formula  symmetry  case  theory  remark  result  observed
zinc-blende GaSb  F-43m  -  HSE06+D3  -  a-axis lattice constant 6.049 angstrom  a = 6.095 Å (298 K)
rock-salt NaBr  Fm-3m  -  r2SCAN0  -  a-axis lattice constant 5.940 angstrom  a = 5.973 Å (cubic, 298 K, asymmetric X-ray film method)
monoclinic MnB4  P21/c  -  PBE+D3  -  Mn spin moment 0.00 Bohr magnetons  -
monoclinic K3Cr2P3S12  P21/c  -  r2SCAN+D4  -  enthalpy of formation -0.90 eV/atom  -
CuAs2O4  P42/mbc  -  BLYP  it relaxed far from the starting structure  Cu spin moment 0.58 Bohr magnetons  -
CaV2O6  C2/m  on the r2SCAN structure  an optimally tuned hybrid  -  theoretical band gap 5.23 eV  -
cubic HoPt2  Fd-3m  -  PET-OMat (a learned potential that was trained on PBE), at its own relaxed structure and not DFT's  -  atomic volume 18.8 Å³ per atom  volume 18.23 Å³/atom (diffraction)
Ti2GeC MAX phase  P63/mmc  -  DFT-PBE  -  a-axis lattice constant 3.088 angstrom; cell length c 13.022 angstrom  a = 3.078 Å (powder)
orthorhombic Nd2Te3  Pnma  -  LAK  -  enthalpy of formation -1.58 eV/atom  Nd2Te3 (phase not stated): formation enthalpy -190 kcal/mol (298 K)
cerussite (PbCO3)  Pnma  -  r2SCAN+D3  -  enthalpy of formation -1.51 eV/atom  formation enthalpy -699.1 kJ/mol (orthorhombic, 298 K)
orthorhombic CsPbI2Br  Pnma  -  PBE0  -  atomic volume 46.5 Å³ per atom  CsPbI2Br (P21/m): volume 48.16 Å³/atom (295 K, diffraction)
trirutile CoTa2O6  -  -  r2SCAN+D3  in its own antiferromagnetic order  net spin moment 0.00 μB/atom  -
orthorhombic Ca2Ge  -  -  B3LYP  -  theoretical band gap 1.35 eV  -
cubic elpasolite Cs2KMnF6  -  -  SCAN  -  theoretical band gap 1.50 eV  -
L12 Zr3Al  -  -  vdW-DF2  -  net spin moment 0.00 μB/atom  -
BiNbO4  Pnna  -  HSEsol  -  enthalpy of formation -2.21 eV/atom  -